First-principles data

## CsKPH (P3m1)
r²SCAN results
volume: 31.7 Å³/atom

## Ta5W (Cmmm)
PET-OMAD-S (machine-learned potential) results
volume: 17.3 Å³/atom

## monoclinic scandium oxyfluoride
r²SCAN results
volume: 11.5 Å³/atom
expt.: volume 11.46 Å³/atom (diffraction)

## LaCuHf2N4 (Cmcm)
PET-OMAD-S (machine-learned potential) results
volume: 12.4 Å³/atom

## MgCd2S2Te (P3m1)
r²SCAN results
volume: 27.6 Å³/atom

## Ba3LaMg10Si6 (I4mm)
r²SCAN results
volume: 24.8 Å³/atom

## V2Se3 (Cm)
r²SCAN results
volume: 19.0 Å³/atom

## Nb2Ni3 (C2/m)
r²SCAN results
volume: 13.4 Å³/atom

## LaIrGe2 (Cmcm)
r²SCAN results
volume: 20.9 Å³/atom

## Mg4GaSn (P4/mmm)
r²SCAN results
volume: 24.0 Å³/atom

## BeNaAgSnSe4 (I-4)
GGA-PBEsol results
volume: 24.7 Å³/atom

## MgZn2Se2Te (Imm2)
r²SCAN results
volume: 25.9 Å³/atom